DFT results

With optB88-vdW, we obtain for ZrMoNbN₃ (P3m1) a DOS near E_F (about ±0.2 eV) of 0.520 states/eV per atom. With PET-OMAD-S (machine-learned potential), we obtain for Sc3ZnS (Pm-3m) a polycrystalline longitudinal elastic wave velocity v_l of 5.997 km/s, a transverse wave speed c_T in a polycrystalline solid of 3.364 km/s and a Debye temperature from elastic constants of 402.4 K. With DFT-PBEsol, we obtain for Ga₃B₂As₅ (R3m) a mean atomic volume of 18.9 Å³/atom. With PET-OMat-S (machine-learned potential), we obtain for LaPd₄Zn (Cmmm) (-4.5% biaxial strain in (100), no Poisson relaxation) an energy difference ΔE with respect to the unstrained lattice of 73.29 meV per atom and an average in-plane normal stress (+ tensile, − compressive) of -15.89 GPa. Calculations on ZrNbVN₃ (Cm) (in the TaNbVN₃ lattice) with DFT (LDA) yield a DOS near E_F (about ±0.2 eV) of 0.487 states/eV per atom. Calculations on TaIr₃ (P6₃/mmc) with DFT-r2SCAN yield a mean atomic volume of 14.8 Å³/atom. Experiment gives TaIr3 (Pm-3m) a volume of 14.67 Å³/atom (diffraction). Calculations on GaAlN₂ (P4/nmm) (+0.8% (001) biaxial strain) with DFT-r2SCAN yield a relative change in the (001) interplanar spacing of -0.700 %. With DFT-r2SCAN, we obtain for PdNi₃Si₄ (Amm2) (+1% (100) biaxial strain) a length of lattice vector a of 3.256 Å, a lattice parameter b of 6.214 Å, a c of 9.606 Å, a density of 6.748 g cm⁻³, an average nearest-neighbor distance of 2.352 Å and a smallest first-neighbour distance of silicon of 2.339 Å. Calculations on AgCuAl₂S₄ (I4̄2m) with DFT (LDA) yield a harmonic average of the effective mass of holes over crystal directions of 0.499 mₑ. With DFT-PBEsol, we obtain for Ag₂HgGeTe₄ (I4̄2m) a min. optical phonon freq. at Γ (imag. as negative) of 23.07 cm⁻¹. Calculations on Ba₄N₂FBr (R3̄m) with PBEsol0 yield a theoretical band gap E_g of 2.51 eV. With DFT-PBEsol, we obtain for Sr₃SSe₂ (P3̄m1) a theoretical direct gap E_g,dir of 2.603 eV.